Computed values

DD-PBE0 predicts that trigonal CaInAlF6 (#149) has a calculated widest gap near the Fermi level of 7.286 eV and a calculated gap between filled and empty levels of 7.286 eV.
vdW-DF-cx predicts that rhombohedral CdZn3Sn2O8 (#166) (remark: doubtful) has a calculated widest gap near the Fermi level of 0.663 eV.
hybrid DFT (HSE06) gives B1 lead sulphide a calculated widest gap near the Fermi level of 0.864 eV and a calculated gap between filled and empty levels of 0.864 eV. When PbS (Fm-3m) is measured, the band gap is 0.41 eV (powder, diffuse reflectance).
r2SCANh predicts that an Au(Pt) center in tetragonal K3PtH5 (#127) (1/4 substitution) has a calculated widest gap near the Fermi level of 2.912 eV, a calculated gap between filled and empty levels of 0.825 eV, a net spin moment of the cell of 1 μB and a largest spin moment on one atom of 0.087 μB.
DFT (r2SCAN) predicts that vanadium replacing chromium (site 1 of 2) in monoclinic Cr3Mn3O8 (#12) (1/6 substitution) (remark: not the ground state) has a calculated widest gap near the Fermi level of 0.260 eV and a calculated gap between filled and empty levels of 0.260 eV.
DD-r2SCANH predicts that rhombohedral Mg2ScSbO6 (#146) has a calculated widest gap near the Fermi level of 7.051 eV and a calculated gap between filled and empty levels of 7.051 eV.
AK13 gives Sn substituting for Sb in Cs2Ba3Cu2Sb2S10 (P-1) (1 in 4) a calculated widest gap near the Fermi level of 1.714 eV and a calculated gap between filled and empty levels of 0.093 eV.
hybrid DFT (HSE06) predicts that Ta substituting for Mo (site 1 of 2) in SrMoN3 (P1) (1 in 6) has a calculated widest gap near the Fermi level of 1.337 eV, a calculated gap between filled and empty levels of 1.337 eV, a net spin moment of the cell of 1 μB and a largest spin moment on one atom of 0.219 μB.